{"formula": "alpha-tungsten diphosphide", "case": "P = 1.5 GPa", "xc": "r²SCAN", "lattice constant a [Å]": 8.461, "lattice constant b [Å]": 3.181, "lattice constant c [Å]": 7.461, "density [g/cm³]": 9.321, "mean distance to the nearest neighbour [Å]": 2.378, "shortest distance from P to its first shell of neighbours [Å]": 2.177, "measured": "WP2 (alpha, monoclinic OsGe2-type, C2/m): a = 8.49, b = 3.162, c = 7.456 Å (single crystal, single-crystal X-ray diffraction, on the paper's own axes); WP2 (α, C2/m) at ambient pressure: density 9.3 g/cm³"}
{"formula": "ordered PbZr₀.₅Ti₀.₅O₃", "sg": "P4mm", "xc": "LDA", "volume [Å³/atom]": 13.0}
{"formula": "ordered Sc₀.₇₅In₀.₂₅N", "sg": "Pm3̄m", "xc": "LDA", "Poisson's ratio (Hill average)": 0.224, "longitudinal speed of sound in a polycrystal [km/s]": 8.598, "transverse speed of sound in a polycrystal [km/s]": 5.127, "elastic Debye temperature [K]": 753.1}
{"formula": "P-gold(I) bromide", "xc": "GLLB-SC", "mean electron effective mass [m_e]": 0.68}
{"formula": "rock-salt titanium nitride", "case": "under biaxial strain of +3% in the (110) plane", "xc": "GGA-PBEsol", "volume [Å³/atom]": 9.7, "measured": "unstrained TiN (Fm-3m): volume 9.51 Å³/atom (diffraction)"}
{"formula": "sodium hydroxide (NaOH)", "sg": "R3m", "xc": "AM05", "remark": "doubtful", "hole mass (harmonic mean over directions) [m_e]": 1.397}
{"formula": "Ge₂Si", "sg": "C2/m", "case": "under biaxial strain of +0.5% in the (010) plane", "xc": "GFN1-xTB (tight binding)", "remark": "doubtful: the gap is so narrow that the bands may be crossed or inverted", "calculated band gap [eV]": 0.10}
{"formula": "PtPdSe₄", "sg": "P2₁/c", "case": "+3% biaxial strain in (001), no Poisson relaxation", "xc": "rev-vdW-DF2", "remark": "doubtful", "energy relative to the unstrained cell [meV/atom]": 22.49}
{"formula": "Pt2SSe3", "sg": "P3m1", "case": "+2.4% uniaxial strain along [11-20], other dimensions held", "xc": "r²SCAN", "remark": "doubtful", "density of states within about 0.2 eV of the Fermi level [states/eV per atom]": 0.156}
{"formula": "CsH2AsO4", "sg": "P21", "xc": "MACE-MPA-0 (machine-learned potential)", "remark": "without LO-TO splitting", "highest zone-center phonon frequency [cm-1]": 2826}
{"formula": "SnC₇", "sg": "P4̄3m", "xc": "PET-OMAD-S+D3(BJ) (machine-learned potential)", "bulk modulus [GPa]": 285}
{"formula": "Pb₂TiSnO₆", "sg": "P4/mmm", "xc": "SevenNet-0 (machine-learned potential)", "remark": "without LO-TO splitting", "highest zone-center phonon frequency [cm-1]": 715}
{"formula": "ordered NbSe₁.₅Te₀.₅", "sg": "P3m1", "case": "under biaxial strain of -1% in the (0001) plane", "xc": "PBE+D3(BJ)", "density of states within about 0.2 eV of the Fermi level [states/eV per atom]": 0.861, "energy relative to the unstrained cell [meV/atom]": 2.634, "mean in-plane stress, positive in tension [GPa]": -1.858}
{"formula": "Ba₂GdSbO₆", "sg": "Fm3̄m", "xc": "GGA-PBE", "volume [Å³/atom]": 15.8}
{"formula": "ordered SnS₁.₅Se₀.₅", "sg": "P3m1", "case": "under biaxial strain of -1% in the (0001) plane", "xc": "PBE+D3(BJ)", "lattice constant a [Å]": 3.672, "lattice constant c [Å]": 23.69, "density [g/cm³]": 4.953, "mean distance to the nearest neighbour [Å]": 2.609, "shortest distance from S to its first shell of neighbours [Å]": 2.583, "longest distance from S to its first shell of neighbours [Å]": 2.587}
{"formula": "Sc3BSn", "sg": "Pm-3m", "xc": "r²SCAN", "calculated band gap [eV]": 0.00}
{"formula": "AgCu₂Sn", "sg": "Pmn2₁", "case": "under biaxial strain of +1% in the (001) plane", "xc": "GGA-PBEsol", "volume [Å³/atom]": 15.5}
{"formula": "TiNbN₂", "sg": "Pmm2", "xc": "rev-vdW-DF2", "density of states within about 0.2 eV of the Fermi level [states/eV per atom]": 0.610, "mean Fermi velocity [10⁵ m/s]": 2.843}
{"formula": "WCo2", "sg": "Fd-3m", "xc": "GGA-PBEsol", "lowest optical phonon at the zone centre (negative if imaginary) [cm⁻¹]": -78.55}
{"formula": "ordered Sn₀.₅Si₀.₅O₂", "sg": "F4̄3m", "xc": "rigid-ion Morse (force field)", "remark": "without LO-TO splitting", "highest zone-center phonon frequency [cm-1]": 1030}
{"formula": "B₈P₃As₂Sb₃", "sg": "P3m1", "xc": "PET-MAD-S 1.6 (machine-learned potential)", "elastic constant C44 [GPa]": 89.59, "Poisson's ratio (Hill average)": 0.183, "Vickers hardness (empirical estimate) [GPa]": 16.40, "longitudinal speed of sound in a polycrystal [km/s]": 7.519, "transverse speed of sound in a polycrystal [km/s]": 4.684, "elastic Debye temperature [K]": 629.3}
{"formula": "Rb2PtSi2", "sg": "P-3m1", "xc": "PET-MAD-S 1.6 (machine-learned potential)", "volume [Å³/atom]": 41.3}
{"formula": "CuCrAsBr", "sg": "R3m", "xc": "RPBE", "remark": "doubtful: it includes the strain energy of another functional's geometry", "formation energy [eV/atom]": -0.06}
{"formula": "NiSi2", "sg": "Fm-3m", "case": "at 4.5 GPa", "xc": "GGA-PBEsol", "volume [Å³/atom]": 12.8, "measured": "NiSi2 (Fm-3m) at ambient pressure: volume 13.17 Å³/atom (diffraction)"}
{"formula": "ferroelectric lithium tantalate", "case": "-0.75% uniaxial strain parallel to [112̄0]", "xc": "GGA-PBE", "mean electron effective mass [m_e]": 0.99}
{"formula": "tungsten disulfide (WS₂)", "sg": "P6₃/mmc", "case": "+2.4% biaxial strain in (0001), no Poisson relaxation", "xc": "PBE+D3(BJ)", "calculated smallest direct gap [eV]": 1.542, "measured": "unstrained WS2 (P63/mmc): smallest direct gap 1.98 eV (300 K, A exciton transition energy, exciton binding not added)"}
{"formula": "Li₄Au₂GaPb", "sg": "R3m", "xc": "PBEsol+D3(BJ)", "remark": "doubtful: it includes the strain energy of another functional's geometry", "formation energy [eV/atom]": -0.48}
{"formula": "Co4AlGe3", "sg": "R3", "xc": "GGA-PBEsol", "density of states within about 0.2 eV of the Fermi level [states/eV per atom]": 0.722, "spin polarisation near the Fermi level [%]": -47.94, "largest spin moment on one atom [μB]": 0.291}
{"formula": "Sn₆S₃Se₂Te", "sg": "P4/mmm", "xc": "GGA-PBE", "lattice constant a [Å]": 4.266, "lattice constant c [Å]": 18.06, "density [g/cm³]": 5.525, "mean distance to the nearest neighbour [Å]": 2.975}
{"formula": "tantalum disulfide (TaS₂)", "case": "two-dimensional crystal", "xc": "GGA-PBEsol", "work function [eV]": 5.96}
{"formula": "WMoTe4", "sg": "P-6m2", "case": "-0.75% biaxial strain in the (0001) plane", "xc": "rev-vdW-DF2", "hole mass (harmonic mean over directions) [m_e]": 0.552, "energy relative to the unstrained cell [meV/atom]": 1.445, "mean in-plane stress, positive in tension [GPa]": -1.174}
{"formula": "La₃Ti₂AlO₉", "sg": "P4/mmm", "case": "P = 16 GPa", "xc": "GGA-PBE", "volume [Å³/atom]": 11.2}